First-principles data

According to WC, a sheet of Ga has a density of states N(E) averaged over approximately EF ± 0.4 eV of 0.400 states/eV per atom. At the LDA level, InAl2NP2 (I-4m2) shows a second-order elastic constant C33 of 115.8 GPa and a second-order elastic constant C44 of 54.40 GPa. At the PW91 level, baddeleyite-type HfO2 shows a formation energy from the elements of -3.67 eV/atom. In experiments on it, the formation enthalpy is -1145 kJ/mol (298 K, Barin thermochemical tables). At the PBE level, BiLiO3 (R-3c) ((0001) in-plane biaxial strain of -2%) shows a unit-cell parameter a of 5.343 Å, a lattice parameter c of 14.72 Å, a density ρ of 7.226 g cm⁻³, a ⟨dNN⟩ of 1.926 Å, a smallest first-neighbour distance of bismuth of 2.125 Å and a maximum distance from Bi to its first-shell neighbors of 2.125 Å.